Calculated properties

According to r²SCAN+D4, In2NP (space group Pmn2_1) has a volume of 19.9 Å³ per atom.
At the HSE level, ordered In0.2Ga0.8Sb (space group R3m) shows a volume of 30.1 Å³ per atom.
At the r²SCAN level, NiAl4 (space group I4/mmm) shows a volume of 14.3 Å³ per atom.
At the r²SCAN level, CoPdAu2In (space group P3m1) (remark: not the ground state) shows a volume of 18.2 Å³ per atom.
At the Stillinger-Weber (force field) level, Zn4SSe2Te (space group I-42m) (-1% uniaxial strain along [001]) shows a volume of 23.5 Å³ per atom.
According to HSE, wurtzite-kesterite Ag2ZnSiS4 (under uniaxial strain of -1% in the [001] direction) has a volume of 21.1 Å³ per atom.
At the SOGGA level, WCoP (space group P-62m) shows a volume of 11.8 Å³ per atom.
According to r²SCAN+D4, beryllium telluride (space group P4_2/mnm) (under uniaxial strain of -2% in the [110] direction) has a volume of 23.3 Å³ per atom.
According to HSE06+D3(BJ), 2H-niobium(IV) sulfide has a volume of 17.7 Å³ per atom.
According to HSE, LaYTa2O8 (space group C2) has a volume of 13.0 Å³ per atom.
At the r²SCAN level, LuNi (space group Pm-3m) shows a volume of 17.5 Å³ per atom.
At the HISS level, cobalt monoboride (space group Pnma) (biaxial ε∥ = -1.6%, (001) plane) shows a volume of 7.1 Å³ per atom. When unstrained CoB (Pnma) is measured, the volume is 7.86 Å³/atom (diffraction).
At the SevenNet-0 (machine-learned potential) level, TaIr5 (space group Cmmm) (biaxial ε∥ = +1.5%, (001) plane) shows a volume of 15.1 Å³ per atom.
At the GGA-PBEsol level, In2AlPSb2 (space group P3m1) shows a volume of 29.5 Å³ per atom.
According to r²SCAN, NbW3MoC5 (space group P3m1) has a volume of 10.6 Å³ per atom.
At the PET-OMAD-S (machine-learned potential) level, MgZn5O6 (space group P31m) shows a volume of 11.8 Å³ per atom.
According to GGA-PBEsol, IrGe2 (space group Fm-3m) has a volume of 17.2 Å³ per atom.
According to vdW-DF, ordered Zn0.5Cd0.5S0.5Se0.5 (space group Cm) has a volume of 26.7 Å³ per atom.
According to GGA-PBEsol, NbCu3 (space group P4/mmm) has a volume of 12.9 Å³ per atom.
At the EAM (force field) level, ZrAu2Al (space group Fm-3m) shows a volume of 19.4 Å³ per atom.
According to PET-MAD-S 1.6 (machine-learned potential), AgSnGaF6 (space group P312) has a volume of 15.3 Å³ per atom.
According to vdW-DF2, TaVMoCu (space group F-43m) has a volume of 16.0 Å³ per atom.
According to N12, ordered Ga0.6Al0.4P0.6As0.4 (space group Imm2) has a volume of 20.8 Å³ per atom.
According to r²SCAN, V3Mo5 (space group P4/mmm) (biaxial ε∥ = -1.5%, (001) plane) has a volume of 14.4 Å³ per atom.